Computed values

roquesite (copper indium sulfide) | revTPSS | cell volume per atom 21.3 A^3/atom [lab value: volume = 21.04 Å³/atom (diffraction)]
lithiophilite (lithium manganese phosphate) | B3LYP (remark: in its own antiferromagnetic order) | net magnetic moment μ 0.00 μ_B/atom
orthorhombic Ba₃Tb₂P₄S₁₆ (#60) | B3LYP (remark: 4f levels left out) | calculated smallest direct band-gap energy E_g,dir 3.85 eV
tetragonal Tl₂TeBr₆ (#128) | DFT-PBE | a-axis lattice constant 7.589 Å | lattice constant c 11.313 Å [lab value: a = 7.468 Å (X-ray powder diffraction)]
chalcopyrite lithium indium telluride (#122) | AM05 | enthalpy of formation -0.59 eV per atom
Tl3AsS4 (Pnma) | RPBE (remark: it relaxed far from the starting structure) | cell volume per atom 37.4 A^3/atom [lab value: volume = 27.39 Å³/atom (diffraction)]
α-gadolinium dicarbide | DFT-PBEsol (remark: in its own antiferromagnetic order) | net magnetic moment μ 0.00 μ_B/atom
AuI (P42/ncm) | RPBE (remark: it relaxed far from the starting structure) | cell volume per atom 57.8 A^3/atom [lab value: volume = 32.48 Å³/atom (diffraction)]
cubic zinc cobaltite (#227) | PET-OMat, harmonic, on a structure that the potential relaxed and DFT didn't (remark: without LO-TO splitting) | highest phonon wavenumber at q = 0 (without LO–TO splitting) 685 1/cm [lab value: ZnCo2O4 (Fd-3m): highest zone-centre phonon = 717.8 cm⁻¹ (film, resonance Raman)]
MnP-type palladium monogermanide | BLYP | enthalpy of formation -0.34 eV per atom
spinel ZnSc₂S₄ | DFT-r2SCAN | enthalpy of formation -1.85 eV per atom
titanite-type CaSi₂O₅ (#15) | HSEsol | calculated smallest direct band-gap energy E_g,dir 7.25 eV